DFT results

r2SCAN gives iron cobalt silicide (Fe$_2$CoSi) (P4/nmm, #129) a magnetic moment of 1.43 μB/atom. When Fe2CoSi (inverse Heusler Xa (Hg2CuTi type), F-43m) is measured, the saturation moment per atom is 1.248 μB. r2SCAN predicts that TlO(OH) (Pmn2$_1$, #31) has a magnetic moment of 0.00 μB/atom. HSE06 predicts that La$_2$SF$_4$ (R$\bar{3}$m, #166) has a magnetic moment of 0.00 μB/atom. r²SCAN+U gives NaFe(TeO$_3$)$_2$ (Pbca, #61) a magnetic moment of 0.00 μB/atom.